MACE-MPA-0 (machine-learned potential) gives V2FeNi9 (space group Immm) a mean atomic volume of 11.3 A^3/atom. vdW-DF-cx predicts that ordered Ta0.5Nb1.5Se (space group P4mm) (+1.5% biaxial strain parallel to (001)) has a mean atomic volume of 18.8 A^3/atom. GFN1-xTB (tight binding) gives Si4CGe3 (space group Amm2) (at 12 GPa) a mean atomic volume of 18.1 A^3/atom. DFT-PBEsol gives Zr6GaAl (space group P-6m2) a mean atomic volume of 20.2 A^3/atom. MACE-MPA-0+D3(BJ) (machine-learned potential) predicts that CdSnSiO5 (space group C2/c) (-0.8% uniaxial strain along [001]) has a mean atomic volume of 12.3 A^3/atom. SevenNet-0 (machine-learned potential) predicts that TiNbC (space group R-3m) has a mean atomic volume of 13.9 A^3/atom. MS2 gives Ba2SrPbTe2S2 (space group P2/m) a mean atomic volume of 34.9 A^3/atom. hybrid DFT (HSE06) predicts that Ga2S2Te (space group Cc) has a mean atomic volume of 26.4 A^3/atom. PET-MAD-S 1.6 (machine-learned potential) predicts that KRb2Ag3Sb2 (space group R-3m) has a mean atomic volume of 33.6 A^3/atom. DFT (r2SCAN) predicts that Sn2Ge3SeTe4 (space group Imm2) has a mean atomic volume of 29.2 A^3/atom. r²SCAN+SOC predicts that MgInCu4 (space group F-43m) has a mean atomic volume of 14.2 A^3/atom. r²SCAN+rVV10 gives Sc2NiZnSi2 (space group Pmm2) a mean atomic volume of 15.6 A^3/atom. DFT (r2SCAN) predicts that Mo2WTiSi4 (space group Pmm2) has a mean atomic volume of 14.8 A^3/atom. HSE06+D3(BJ) gives 2H-NbSe2 a mean atomic volume of 20.5 A^3/atom. In the lab, it shows a volume of 21.44 Å³/atom (diffraction). hybrid DFT (HSE06) gives BeGaAlTe4 (space group I-4) (+1.6% biaxial strain in the (001) plane) a mean atomic volume of 29.4 A^3/atom. r²SCAN+SOC predicts that CaLaIrCu (space group Amm2) has a mean atomic volume of 23.6 A^3/atom. HISS gives Ba3SrTa2O9 (space group P-3m1) (-1.2% biaxial strain in the (10-10) plane) a mean atomic volume of 15.1 A^3/atom. As measured, unstrained Ba3SrTa2O9 (P63/mmc) has a volume of 16.34 Å³/atom (diffraction). PBEsol0+SOC gives Pb3SnS4 (space group R-3m) a mean atomic volume of 25.0 A^3/atom. MS1 predicts that Dy2CuAu (space group Fm-3m) has a mean atomic volume of 21.9 A^3/atom. DFT (r2SCAN) gives BaRuNiAs2 (space group I-4m2) a mean atomic volume of 20.6 A^3/atom. rVV10 gives HfSn3S7Se (space group P3m1) a mean atomic volume of 23.8 A^3/atom. MACE-MPA-0 (machine-learned potential) predicts that Ti3V3C5N (space group P4/mmm) has a mean atomic volume of 9.4 A^3/atom. PET-OMAD-S (machine-learned potential) gives NbCu2 (space group P6/mmm) (P = 12 GPa) a mean atomic volume of 12.5 A^3/atom. HISS predicts that GaBAsSb (space group Cc) has a mean atomic volume of 19.8 A^3/atom.